{"formula": "Ba4GeBr10", "sg": "I4/m", "xc": "r²SCAN", "ΔE_f [eV/atom]": -2.20}
{"formula": "CaCdZnSe3", "sg": "Imm2", "xc": "HSE", "computed E_g^dir [eV]": 2.390}
{"formula": "chalcopyrite ZnSiAs2", "xc": "PET-MAD-S 1.6 (machine-learned potential)", "volume per atom [Å^3/atom]": 21.5}
{"formula": "C20H8N2S4", "sg": "P21/c", "xc": "rVV10", "volume per atom [Å^3/atom]": 11.5, "experiment": "volume = 11.75 Å³/atom (173 K, diffraction)"}